{"formula": "Zr2CoAs2", "sg": "P63/mmc", "xc": "DFT (PBEsol)", "V/N [Å³/atom]": 16.9}
{"formula": "Be2VN3", "sg": "Cmc21", "xc": "r2SCAN meta-GGA", "V/N [Å³/atom]": 8.7}
{"formula": "NaNi3O6", "sg": "C2/m", "xc": "r2SCAN+U", "V/N [Å³/atom]": 11.5}
{"formula": "Ba4RuH10", "sg": "Cmmm", "xc": "r2SCAN meta-GGA", "V/N [Å³/atom]": 16.6}
{"formula": "Al2Ti2TaNbO12", "sg": "Pma2", "xc": "r2SCAN meta-GGA", "V/N [Å³/atom]": 10.3}
{"formula": "molybdenum(VI) oxide (MoO3)", "sg": "P-1", "xc": "rev-vdW-DF2", "V/N [Å³/atom]": 13.9, "measured": "MoO3 (Pnma): volume = 12.69 Å³/atom (diffraction)"}
{"formula": "LuZnF5", "sg": "C2/c", "xc": "PBE0", "V/N [Å³/atom]": 19.2}
{"formula": "Ge4Se3S", "sg": "P-1", "xc": "r2SCAN+rVV10", "V/N [Å³/atom]": 23.0}